DFT results

Calculations on a (331)-oriented surface of AgIrSc2 [Fm-3m, cubic] with r2SCAN+rVV10 yield a work function φ of 3.66 eV.
Calculations on the (110) surface of La3Ga4Ge4 [P2/m] with r2SCAN+rVV10 yield a work function φ of 3.65 eV.
With r2SCAN meta-GGA, we obtain for a (211)-oriented surface of ZnAu2Hf [Fm-3m, cubic] a work function φ of 4.26 eV.
With r2SCAN meta-GGA, we obtain for the (041) surface of Hf2ZnN [Cmcm] a work function φ of 4.03 eV.
With DFT (PBEsol), we obtain for a (10-10)-oriented surface of NiMgHo [P-62m, hexagonal] (ISPIN = 1) a work function φ of 3.13 eV.
When NiAl (CsCl structure (B2), Pm-3m) is measured, the work function is 4.81 eV ((110) face, photoemission low-energy cutoff). Calculations on the (211) surface of B2 NiAl [Pm-3m] (no spin) with r2SCAN meta-GGA yield a work function φ of 4.69 eV.
With r2SCAN meta-GGA, we obtain for a (10-12)-oriented surface of GaTi2 [P63/mmc, hexagonal] a work function φ of 4.15 eV.
With r2SCAN meta-GGA, we obtain for a (10-10)-oriented surface of ZrScN2 [P63/mmc, hexagonal] a work function φ of 3.29 eV.
Calculations on a (121)-oriented surface of AuSc3N [Imma, orthorhombic] with r2SCAN meta-GGA yield a work function φ of 2.78 eV.
With r2SCAN meta-GGA, we obtain for a (11-20)-oriented surface of HfNi2Sb [P63/mmc, hexagonal] (ISPIN = 1) a work function φ of 4.40 eV.
With r2SCAN meta-GGA, we obtain for a (110)-oriented surface of Au2CaSi [Cmcm, orthorhombic] a work function φ of 3.39 eV.
Calculations on the (10-11) surface of YPt2Sn [P63/mmc] with r2SCAN+rVV10 yield a work function φ of 3.45 eV.
With r2SCAN+rVV10, we obtain for the (001) surface of NiGa15Bi8P8 [C2] a work function φ of 4.82 eV.
With r2SCAN meta-GGA, we obtain for a (11-23)-oriented surface of SnAl3Ca2 [R-3m, rhombohedral] a work function φ of 3.48 eV.
With r2SCAN meta-GGA, we obtain for a (116)-oriented surface of AlAu3Pd4 [I4/mmm, tetragonal] a work function φ of 4.98 eV.
Calculations on the (110) surface of Y3SnC [Pm-3m] with r2SCAN meta-GGA yield a work function φ of 2.61 eV.